Computed values

Q: What does PBEsol give for CoNiB2 in Amm2, #38 ((001) biaxial strain, ε = -3%)?
A: The near-Fermi-level density of states (DOS, window half-width ≈ 0.2 eV) is 0.477 states/eV per atom, the Fermi-surface average of v_F is 3.621 10⁵ m/s and the ΔE vs. the undeformed cell is 22.58 meV atom⁻¹.

In experiments on Pd (Fm-3m), the plasma energy is 5.5 eV.
Q: What does PBEsol give for fcc palladium?
A: The near-Fermi-level density of states (DOS, window half-width ≈ 0.2 eV) is 2.259 states/eV per atom, the Fermi-surface average of v_F is 2.789 10⁵ m/s, the Drude ħω_p (rms average over x, y and z) is 7.082 eV and the product of resistivity and electron mean free path, averaged over directions is 4.275 10⁻¹⁶ Ω m².

Q: What does PBE give for BiRuO3 in R3m, #160?
A: The near-Fermi-level density of states (DOS, window half-width ≈ 0.2 eV) is 0.502 states/eV per atom, the degree of spin polarisation around E_F is -46.09 % and the max. atomic spin moment m_s is 0.694 μ_B.

In experiments on Ni (Fm-3m), the product of resistivity and mean free path is 18.3 10⁻¹⁶ Ω m² (film, 295 K, by Fuchs' model, Fuchs-Sondheimer fit of resistivity against thickness). In experiments on Ni (Fm-3m) at ambient pressure, the ordered moment is 0.6 μB (for Ni, reduced to saturation at 0 K) and the plasma energy is 4.9 eV.
Task: estimate the PBEsol result for face-centered cubic nickel (under 3 GPa pressure).
Answer: near-Fermi-level density of states (DOS, window half-width ≈ 0.2 eV) 1.604 states/eV per atom, Fermi-surface average of v_F 2.956 10⁵ m/s, degree of spin polarisation around E_F -79.19 %, max. atomic spin moment m_s 0.657 μ_B, Drude ħω_p (rms average over x, y and z) 7.429 eV and product of resistivity and electron mean free path, averaged over directions 3.825 10⁻¹⁶ Ω m²

Task: estimate the vdW-DF2 result for WGeSi in I4mm (+0.75% biaxial strain in the (100) plane).
Answer: near-Fermi-level density of states (DOS, window half-width ≈ 0.2 eV) 0.189 states/eV per atom and Fermi-surface average of v_F 4.714 10⁵ m/s

Q: What does r2SCAN give for 1T-PtSe2 in P-3m1 (at 0.5 GPa)?
A: The near-Fermi-level density of states (DOS, window half-width ≈ 0.2 eV) is 0.195 states/eV per atom.

Q: What does revPBE give for LaZn2Pt3 in Cmmm, #65 (remark: doubtful: the k-mesh, or the interpolation on it, may be too coarse)?
A: The near-Fermi-level density of states (DOS, window half-width ≈ 0.2 eV) is 0.527 states/eV per atom.

In the lab, CoFe (Pm-3m) shows an ordered moment of 3 μB (CuZn type, for Fe, ordered state).
Task: estimate the r2SCAN result for CoFe in Pm-3m, #221.
Answer: near-Fermi-level density of states (DOS, window half-width ≈ 0.2 eV) 0.396 states/eV per atom, degree of spin polarisation around E_F -32.27 % and max. atomic spin moment m_s 2.995 μ_B

Q: What does LDA give for Hf3Zr4Ge in Pmm2, #25?
A: The near-Fermi-level density of states (DOS, window half-width ≈ 0.2 eV) is 1.018 states/eV per atom.

Q: What does PBE give for Cr4ZnSiC2 in P-6m2, #187 ((0001) biaxial strain, ε_∥ = +1.6%, ε_⊥ = 0)?
A: The near-Fermi-level density of states (DOS, window half-width ≈ 0.2 eV) is 0.721 states/eV per atom.

Q: What does WC give for Ta2NbMoP4 in P3m1 (+1.5% biaxial strain in the (0001) plane)?
A: The near-Fermi-level density of states (DOS, window half-width ≈ 0.2 eV) is 0.300 states/eV per atom, the ΔE vs. the undeformed cell is 6.105 meV atom⁻¹ and the half-trace of the in-plane stress tensor (compression negative) is 4.282 GPa.

Task: estimate the r²SCAN+rVV10 result for tungsten mononitride (WN) in P63mc, #186.
Answer: near-Fermi-level density of states (DOS, window half-width ≈ 0.2 eV) 0.648 states/eV per atom

Task: estimate the PBE result for Zr3Ti3In2C2 in P-4m2.
Answer: near-Fermi-level density of states (DOS, window half-width ≈ 0.2 eV) 0.659 states/eV per atom

Q: What does PBE give for HfSc3N4 in Pm-3m, #221?
A: The near-Fermi-level density of states (DOS, window half-width ≈ 0.2 eV) is 0.149 states/eV per atom, the G_H is 173.7 GPa, the Hill-averaged Young's modulus is 413.1 GPa, the C11 is 453.1 GPa, the C12 is 105.3 GPa and the C44 is 173.7 GPa.

Task: estimate the PBEsol result for ScBSe3 in I-4m2, #119.
Answer: near-Fermi-level density of states (DOS, window half-width ≈ 0.2 eV) 0.249 states/eV per atom

Q: What does LDA give for ordered InP0.5Sb0.5 in P3m1, #156 (remark: doubtful: the k-mesh, or the interpolation on it, may be too coarse)?
A: The near-Fermi-level density of states (DOS, window half-width ≈ 0.2 eV) is 0.065 states/eV per atom.